DFT results

crystal, space group, system, theory, remark, result, observed
L12 Ni₃Al, -, -, GGA-PBEsol, -, formation energy from the elements -0.45 eV per atom, formation enthalpy = -153.1 kJ/mol
Cr3Rh7, C2/m, -, GGA-PBEsol, not the ground state, volume 13.0 Å³/atom, -
PtAu5, Cmmm, "(010) surface, 17.9 Å film", r²SCAN, "doubtful: the k-mesh, or the interpolation on it, may be too coarse", "near-Fermi-level density of states (DOS, window half-width ≈ 0.2 eV) 0.289 states/eV per atom", -
RuPt₄Pd, P4/mmm, "(110) surface plane, 7.7 Å thick", r²SCAN, -, WF 5.46 eV, -
TaB₂, I4₁/amd, -, PET-MAD-S 1.6 (machine-learned potential), -, volume 9.1 Å³/atom, TaB2 (P6/mmm): volume = 8.90 Å³/atom (diffraction)
Li5CaZn5Sn, Cm, -, AM05, -, volume 16.6 Å³/atom, -
Fe2HfSi2, Pbcm, "(010) surface, 13.9 Å film", GGA-PBEsol, doubtful, net spin moment 0.19 μB/atom, -
NaLi₂LaBi₂, C2/m, "Mg incorporated on the Na sublattice (Mg_{Na}), 1 out of 4", HSE, -, calculated largest energy gap near the Fermi level 0.227 eV; calculated electronic gap between occupied and empty levels 0.000 eV, -
LaFe2Si, R3m, "(11-20) surface, 3.9 Å film", GGA-PBEsol, -, WF 3.99 eV, -
Pb₂SnS₂Se, P-3m1, "(10-10) surface plane, 10.9 Å thick", GGA-PBEsol, -, calculated energy band gap 0.60 eV, -
Tl₂HSBr, -, "film with its surfaces parallel to the (100) planes, roughly 12 angstroms thick, using the ordered phase's crystallographic axes, outermost thallium atoms replaced by cesium", HSEsol, -, calculated lowest direct band-gap energy E_dir 2.784 eV, -
Ca₃MoO₆, R-3, "S incorporated on the O sublattice (S_{O}) (site 1 of 2), 1 out of 24", GGA-PBEsol, doubtful: the cell isn't fully relaxed, calculated largest energy gap near the Fermi level 2.014 eV; calculated electronic gap between occupied and empty levels 2.014 eV, -